First-principles data

Within r2SCAN, Reuss's bound at 300 K, Sc₂SnC MAX phase is found to have a r2SCAN-calculated K_Reuss at 300 K of 95.7 GPa. Within r2SCAN, Reuss's bound at 300 K, hexagonal ordered Hf₀.₂₅Ti₀.₇₅B₂ [P6/mmm] is found to have a r2SCAN-calculated K_Reuss at 300 K of 246.7 GPa. tetragonal LiAgO [I4/mmm] was studied in r2SCAN, Reuss's bound at 300 K, where its r2SCAN-calculated K_Reuss at 300 K equals 65.9 GPa. trigonal ordered Hf₀.₃₇₅Zr₀.₆₂₅N [P3̄m1] was studied in r2SCAN, Reuss's bound at 300 K, where its r2SCAN-calculated K_Reuss at 300 K equals 252.7 GPa. Within r2SCAN, Reuss's bound at 300 K, MgAl₂O₄ spinel is found to have a r2SCAN-calculated K_Reuss at 300 K of 193.1 GPa. As measured, it has a bulk modulus of 196.9 GPa (spinel). trigonal Hf₂Zr₃N₄ [P3̄m1] was studied in r2SCAN, Reuss's bound at 300 K, where its r2SCAN-calculated K_Reuss at 300 K equals 219.4 GPa. Within r2SCAN, Reuss's bound at 300 K, cubic FeCo [Fd3̄m] is found to have a r2SCAN-calculated K_Reuss at 300 K of 190.7 GPa. As measured, FeCo (Pm-3m) has a bulk modulus of 188 GPa (300 K). Within r2SCAN, Reuss's bound at 300 K, cubic YFe₄Al [F4̄3m] is found to have a r2SCAN-calculated K_Reuss at 300 K of 94.9 GPa. Bi2Sn4Se7 [C2/m] was studied in r2SCAN+rVV10, Reuss's bound at 300 K, where its r2SCAN-calculated K_Reuss at 300 K equals 31.5 GPa. kesterite Ag₂ZnGeS₄ [I4̄] was studied in r2SCAN, Reuss's bound at 300 K, where its r2SCAN-calculated K_Reuss at 300 K equals 63.1 GPa. Within r2SCAN, Reuss's bound at 300 K, trigonal ScHf₂N₃ [P3̄m1] is found to have a r2SCAN-calculated K_Reuss at 300 K of 246.3 GPa. cubic Th₆Cd₂₃ [Fm3̄m] was studied in r2SCAN, Reuss's bound at 300 K, where its r2SCAN-calculated K_Reuss at 300 K equals 65.9 GPa. Within r2SCAN, Reuss's bound at 300 K, antiperovskite Lu₃AlC is found to have a r2SCAN-calculated K_Reuss at 300 K of 91.9 GPa. Within r2SCAN, Reuss's bound at 300 K, tetragonal ordered MgGe₀.₅Si₀.₅P₂ [I4̄] is found to have a r2SCAN-calculated K_Reuss at 300 K of 72.5 GPa. tetragonal CaSeO₄ [I4₁/a] was studied in r2SCAN+rVV10, Reuss's bound at 300 K, where its r2SCAN-calculated K_Reuss at 300 K equals 85.6 GPa. Within r2SCAN, Reuss's bound at 300 K, monoclinic ZrNi₃Ge₂ [C2/m] is found to have a r2SCAN-calculated K_Reuss at 300 K of 164.7 GPa. Within r2SCAN, Reuss's bound at 300 K, orthorhombic VO [Pmmn] is found to have a r2SCAN-calculated K_Reuss at 300 K of 177.6 GPa. tetragonal Cu₂BeGeSe₄ [I4̄] was studied in r2SCAN, Reuss's bound at 300 K, where its r2SCAN-calculated K_Reuss at 300 K equals 68.9 GPa. Within r2SCAN, Reuss's bound at 300 K, orthorhombic CrGeO₄ [Cmmm] is found to have a r2SCAN-calculated K_Reuss at 300 K of 227.2 GPa. Within r2SCAN, Reuss's bound at 300 K, tetragonal SrBe₂N₂ [I4/mcm] is found to have a r2SCAN-calculated K_Reuss at 300 K of 92.8 GPa. Ba2MnReO6 [Fm-3m] was studied in r2SCAN, Reuss's bound at 300 K, where its r2SCAN-calculated K_Reuss at 300 K equals 127.5 GPa. hexagonal ScAlCO [P6₃mc] was studied in r2SCAN, Reuss's bound at 300 K, where its r2SCAN-calculated K_Reuss at 300 K equals 178.6 GPa. rhombohedral Sc₃SbTe₂ [R3̄m] was studied in r2SCAN+rVV10, Reuss's bound at 300 K, where its r2SCAN-calculated K_Reuss at 300 K equals 67.2 GPa. tetragonal ZrPd₂ [I4/mmm] was studied in r2SCAN, Reuss's bound at 300 K, where its r2SCAN-calculated K_Reuss at 300 K equals 153.9 GPa. Within r2SCAN, Reuss's bound at 300 K, clinopyroxene MgGeO₃ is found to have a r2SCAN-calculated K_Reuss at 300 K of 116.1 GPa. When MgGeO3 (C2/c) is measured, the bulk modulus is 127 GPa (high-clinoenstatite, powder, 298 K, Birch-Murnaghan fit with K' fixed at 4, high-pressure XRD). orthorhombic Mg₂ZnSeS₂ [Cmc2₁] was studied in r2SCAN, Reuss's bound at 300 K, where its r2SCAN-calculated K_Reuss at 300 K equals 59.7 GPa. Within r2SCAN, Reuss's bound at 300 K, cubic YC [Fm3̄m] is found to have a r2SCAN-calculated K_Reuss at 300 K of 125.0 GPa. orthorhombic Sc₂CdN [Pmmn] was studied in r2SCAN, Reuss's bound at 300 K, where its r2SCAN-calculated K_Reuss at 300 K equals 92.5 GPa. breithauptite (NiSb) [P6₃/mmc] was studied in r2SCAN, Reuss's bound at 300 K, where its r2SCAN-calculated K_Reuss at 300 K equals 116.7 GPa. monoclinic Sc₈C₂N₃ [C2/m] was studied in r2SCAN, Reuss's bound at 300 K, where its r2SCAN-calculated K_Reuss at 300 K equals 118.6 GPa. Sc3Ni4Ge2Si2 [Immm] was studied in r2SCAN, Reuss's bound at 300 K, where its r2SCAN-calculated K_Reuss at 300 K equals 137.8 GPa. Within r2SCAN, Reuss's bound at 300 K, Fe2TiSi [Fm-3m] is found to have a r2SCAN-calculated K_Reuss at 300 K of 243.9 GPa.